Calculated properties

α-RbN3 (I4/mcm) was studied in r²SCAN, where its bandgap pressure coefficient α$_{P}$ equals 66.8 meV/GPa, its computed volume deformation potential of the band gap a$_{V}$ equals -1.40 eV, its computed derivative of the smallest direct gap with respect to ln V equals -1.40 eV and its bulk modulus equals 21.0 GPa. When RbN3 (I4/mcm) is measured, the bulk modulus is 18.4 GPa (295 K, in-situ high-pressure X-ray diffraction).

Within r²SCAN+U+rVV10, CrInBr$_{3}$ (P2$_{1}$/c, monoclinic) is found to have a bandgap pressure coefficient α$_{P}$ of -152 meV/GPa, a computed volume deformation potential of the band gap a$_{V}$ of 2.89 eV, a computed derivative of the smallest direct gap with respect to ln V of 2.83 eV, a normalized volume derivative of the magnetic moment, (V/M)(dM/dV) of 0.08 and a bulk modulus of 19.1 GPa.

YLa$_{2}$SbO$_{7}$ (Imma, orthorhombic) was studied in r²SCAN, where its bandgap pressure coefficient α$_{P}$ equals 37.4 meV/GPa, its computed volume deformation potential of the band gap a$_{V}$ equals -5.81 eV, its computed derivative of the smallest direct gap with respect to ln V equals -5.40 eV and its bulk modulus equals 155 GPa.

La3CuGeS7 (P63) was studied in r²SCAN, where its bandgap pressure coefficient α$_{P}$ equals -9.1 meV/GPa, its computed volume deformation potential of the band gap a$_{V}$ equals 0.59 eV, its computed derivative of the smallest direct gap with respect to ln V equals 0.23 eV and its bulk modulus equals 64.5 GPa.

CoK$_{5}$O$_{2}$Te (P4/mmm, tetragonal) was studied in r²SCAN+rVV10, where its bandgap pressure coefficient α$_{P}$ equals 42.4 meV/GPa, its computed volume deformation potential of the band gap a$_{V}$ equals -1.10 eV, its computed derivative of the smallest direct gap with respect to ln V equals -1.10 eV, its normalized volume derivative of the magnetic moment, (V/M)(dM/dV) equals 0.14 and its bulk modulus equals 25.9 GPa.

Na$_{2}$NHSO$_{3}$ (Pccn, orthorhombic) was studied in r²SCAN, where its bandgap pressure coefficient α$_{P}$ equals 126 meV/GPa, its computed volume deformation potential of the band gap a$_{V}$ equals -3.42 eV, its computed derivative of the smallest direct gap with respect to ln V equals -3.42 eV and its bulk modulus equals 27.1 GPa.

Within r²SCAN+U, CrVO$_{4}$ (chromium(III) vanadate) (P2$_{1}$, monoclinic) is found to have a bandgap pressure coefficient α$_{P}$ of -39.8 meV/GPa, a computed volume deformation potential of the band gap a$_{V}$ of 6.94 eV, a computed derivative of the smallest direct gap with respect to ln V of 7.23 eV, a normalized volume derivative of the magnetic moment, (V/M)(dM/dV) of -0.04 and a bulk modulus of 174 GPa. As measured, CrVO4 (CrVO4-type, Cmcm) has a bulk modulus of 63 GPa. As measured, CrVO4 (phase II) has a pressure slope of the gap of 1.9 meV/GPa (optical absorption).

Within r²SCAN+U, V$_{3}$Fe$_{2}$ZnO$_{11}$ (P$\bar{1}$, triclinic) is found to have a bandgap pressure coefficient α$_{P}$ of -9.3 meV/GPa, a computed volume deformation potential of the band gap a$_{V}$ of 0.89 eV, a computed derivative of the smallest direct gap with respect to ln V of 0.84 eV, a normalized volume derivative of the magnetic moment, (V/M)(dM/dV) of 0.02 and a bulk modulus of 95.9 GPa.